At the DFT-PBEsol level, TaFe4Zn (F-43m) shows an a-axis lattice constant of 6.617 angstrom, a ρ_calc of 10.77 g/cm³, a ⟨dNN⟩ of 2.467 angstrom and an average distance from Fe to its 6 nearest neighbors of 2.339 angstrom.
Experiment gives VB (Cmcm) a = 3.06, b = 8.048, c = 2.972 Å (on the paper's own axes) and a density of 5.44 g/cm³ (CrB type, pycnometry). At the DFT-r2SCAN level, CrB-type VB shows an a-axis lattice constant of 3.034 angstrom, a unit-cell edge length b of 8.011 angstrom, a lattice constant c of 2.959 angstrom, a ρ_calc of 5.703 g/cm³, a ⟨dNN⟩ of 2.007 angstrom and an average distance from V to its 7 nearest neighbors of 2.251 angstrom.
According to DFT-r2SCAN, Ni2Ga2Al (P-3m1) has an a-axis lattice constant of 4.015 angstrom, a lattice constant c of 4.837 angstrom, a ρ_calc of 6.981 g/cm³, a ⟨dNN⟩ of 2.414 angstrom and an average distance from Ga to its 11 nearest neighbors of 2.657 angstrom.
At the DFT-r2SCAN level, AgSbTe (Pnma) shows an a-axis lattice constant of 13.40 angstrom, a unit-cell edge length b of 4.576 angstrom, a lattice constant c of 6.511 angstrom, a ρ_calc of 5.944 g/cm³, a ⟨dNN⟩ of 2.764 angstrom and an average distance from Te to its 4 nearest neighbors of 2.777 angstrom.
At the DFT-PBEsol level, SmScP2 (R-3m) shows an a-axis lattice constant of 3.890 angstrom, a lattice constant c of 18.98 angstrom, a ρ_calc of 5.153 g/cm³, a ⟨dNN⟩ of 2.711 angstrom and an average distance from P to its 6 nearest neighbors of 2.749 angstrom.
Measurements on SrCaPb (Pnma) find a = 8.509, b = 5.189, c = 9.74 Å (single crystal, single-crystal X-ray diffraction, on the paper's own axes). At the DFT-r2SCAN level, SrCaPb (Pnma) shows an a-axis lattice constant of 8.517 angstrom, a unit-cell edge length b of 5.216 angstrom, a lattice constant c of 9.669 angstrom, a ρ_calc of 5.179 g/cm³, a ⟨dNN⟩ of 3.309 angstrom and an average distance from Ca to its 4 nearest neighbors of 3.245 angstrom.
At the DFT-PBEsol level, BaCrNiAs2 (I-4m2) shows an a-axis lattice constant of 3.917 angstrom, a lattice constant c of 12.95 angstrom, a ρ_calc of 6.650 g/cm³, a ⟨dNN⟩ of 2.574 angstrom and an average distance from Cr to its 4 nearest neighbors of 2.380 angstrom.
According to r2SCAN+D3(BJ), a 2D sheet of SnAsSe3 (180°-twisted bilayer, Se-on-Se stacking) has an a-axis lattice constant of 3.838 angstrom, a ⟨dNN⟩ of 2.699 angstrom, a vertical height h between the lowest and highest atoms of 16.82 angstrom and a spacing d between monolayer centers in the bilayer of 10.20 angstrom.
According to DFT-r2SCAN, Ga2Al2N3P (R3m) has an a-axis lattice constant of 3.282 angstrom, a lattice constant c of 33.03 angstrom, a ρ_calc of 4.308 g/cm³, a ⟨dNN⟩ of 1.979 angstrom and a mean nearest-neighbour distance of Ga of 1.973 angstrom.
According to DFT-r2SCAN, Sr2MgGa7 (P-4m2) has an a-axis lattice constant of 4.398 angstrom, a lattice constant c of 11.04 angstrom, a ρ_calc of 5.344 g/cm³, a ⟨dNN⟩ of 2.742 angstrom and an average distance from Sr to its 16 nearest neighbors of 3.443 angstrom.
When CeS2 (cubic) is measured, the density is 5.07 g/cm³. At the DFT-r2SCAN level, CeS2 (Fm-3m) shows an a-axis lattice constant of 6.552 angstrom, a ρ_calc of 4.824 g/cm³, a ⟨dNN⟩ of 2.837 angstrom and an average distance from Ce to its 8 nearest neighbors of 2.837 angstrom.
At the r2SCAN+D3(BJ) level, LuHBr2 (P63/mmc) shows an a-axis lattice constant of 3.721 angstrom, a lattice constant c of 14.00 angstrom, a ρ_calc of 6.642 g/cm³, a ⟨dNN⟩ of 2.506 angstrom and an average distance from Lu to its 3 nearest neighbors of 2.148 angstrom.